{"formula": "O2 W1", "sg": "No. 194", "xc": "r2SCAN+rVV10", "V/N [Å³ per atom]": 11.3, "lab value": "O2 W1 (P21/c): volume = 11.09 Å³/atom (diffraction)"}
{"formula": "S3 Ta1", "sg": "No. 11", "xc": "vdW-DF3-opt2", "V/N [Å³ per atom]": 17.9, "lab value": "S3 Ta1 (C2/m): volume = 19.46 Å³/atom (293 K, diffraction)"}
{"formula": "K3Pb5ThF17", "sg": "P1", "xc": "r2SCAN", "V/N [Å³ per atom]": 16.5}
{"formula": "Dy2WO6", "sg": "C2/c", "xc": "r2SCAN", "V/N [Å³ per atom]": 12.6}
{"formula": "Au1 Cd1 Ge8 O42 Si3 Tb11", "sg": "No. 12", "xc": "r2SCAN", "V/N [Å³ per atom]": 11.0}
{"formula": "rocksaline MgMoN2", "xc": "r2SCAN+rVV10", "V/N [Å³ per atom]": 9.6, "lab value": "volume = 9.68 Å³/atom (298 K, diffraction)"}
{"formula": "ordered Cs2CdGe0.5Si0.5Te4", "sg": "No. 29", "xc": "r2SCAN+rVV10", "V/N [Å³ per atom]": 39.5}
{"formula": "In1 K1 O8 W2", "sg": "No. 164", "xc": "r2SCAN", "V/N [Å³ per atom]": 17.8, "lab value": "In1 K1 O8 W2 (P-3c1): volume = 17.56 Å³/atom (diffraction)"}
{"formula": "perovskite-type RbNbO3", "sg": "No. 38", "xc": "r2SCAN", "V/N [Å³ per atom]": 13.8, "lab value": "volume = 13.63 Å³/atom (300 K, diffraction)"}
{"formula": "O1 Rb4", "sg": "No. 55", "xc": "optB86b-vdW", "V/N [Å³ per atom]": 50.4}
{"formula": "MoSi2-type Hf2Cu", "sg": "I4/mmm", "xc": "r2SCAN+rVV10", "V/N [Å³ per atom]": 18.3, "lab value": "volume = 18.64 Å³/atom (diffraction)"}
{"formula": "H1 K1", "sg": "No. 194", "xc": "r2SCAN", "V/N [Å³ per atom]": 22.4, "lab value": "H1 K1 (Fm-3m): volume = 23.15 Å³/atom (diffraction)"}
{"formula": "Ga2S3", "sg": "R-3m", "xc": "optB86b-vdW", "V/N [Å³ per atom]": 19.0, "lab value": "Ga2S3 (Cc): volume = 21.34 Å³/atom (294 K, diffraction)"}
{"formula": "K1 Mo1 O4 Rb1", "sg": "No. 12", "xc": "r2SCAN+rVV10", "V/N [Å³ per atom]": 18.5}
{"formula": "H3 Se1 Zr2", "sg": "No. 164", "xc": "PBEsol", "V/N [Å³ per atom]": 12.6}
{"formula": "Fe2 Ga1 Sc1", "sg": "No. 139", "xc": "r2SCAN", "V/N [Å³ per atom]": 14.8}
{"formula": "Mg3 Sn1", "sg": "No. 221", "xc": "r2SCAN", "V/N [Å³ per atom]": 22.1}
{"formula": "K1 Na8 O3 S9 V3", "sg": "No. 9", "xc": "PBEsol", "V/N [Å³ per atom]": 21.5}
{"formula": "HfZr", "sg": "R-3m", "xc": "r2SCAN+D4", "V/N [Å³ per atom]": 22.8}
{"formula": "Pr2Fe2O3S2", "sg": "I4/mmm", "xc": "r2SCAN", "V/N [Å³ per atom]": 16.0}
{"formula": "Ga1 Pt3 Zn2", "sg": "No. 123", "xc": "optB86b-vdW", "V/N [Å³ per atom]": 14.5}
{"formula": "AgBiTe2", "sg": "R-3m", "xc": "r2SCAN+rVV10", "V/N [Å³ per atom]": 29.0, "lab value": "AgBiTe2 (P-3m1): volume = 29.89 Å³/atom (diffraction)"}
{"formula": "B6 P1", "sg": "No. 166", "xc": "r2SCAN", "V/N [Å³ per atom]": 8.7}
{"formula": "ordered MgTe0.8S0.2", "sg": "No. 119", "xc": "r2SCAN+rVV10", "V/N [Å³ per atom]": 30.9}